CsAu<sub>3</sub>S<sub>2</sub> [P-3m1, trigonal]
functional: PET-OMAD-S (machine-learned potential)
volume: 28.7 Å³ per atom
experimental value: volume 28.11 Å³/atom (diffraction)

wurtzite InP [P63mc]
functional: PBE
volume: 26.3 Å³ per atom
experimental value: InP (F-43m): volume 25.41 Å³/atom (diffraction)

B<sub>2</sub>NSb [R3m, rhombohedral]
functional: MACE-MPA-0 (machine-learned potential)
remark: doubtful: it relaxed to a cell whose proportions differ from the given one's by over 8%
volume: 11.2 Å³ per atom

HZO (HfZrO<sub>4</sub>) [P-4m2, tetragonal]
functional: SCAN
volume: 11.1 Å³ per atom

Hf<sub>3</sub>ZrN<sub>4</sub> [C2/m, monoclinic]
functional: LDA
volume: 11.3 Å³ per atom

ZnGeN2 [R3m], +1% uniaxial strain along [0001]
functional: PBE
volume: 12.2 Å³ per atom
experimental value: unstrained ZnGeN2 (Pna21): volume 11.40 Å³/atom (diffraction)

In<sub>5</sub>P<sub>2</sub>As<sub>3</sub> [C2, monoclinic]
functional: LDA
volume: 26.5 Å³ per atom

cubic hafnia, at 8 GPa
functional: PBE
volume: 10.7 Å³ per atom
experimental value: HfO2 (Fm-3m) at ambient pressure: volume 11.15 Å³/atom (diffraction)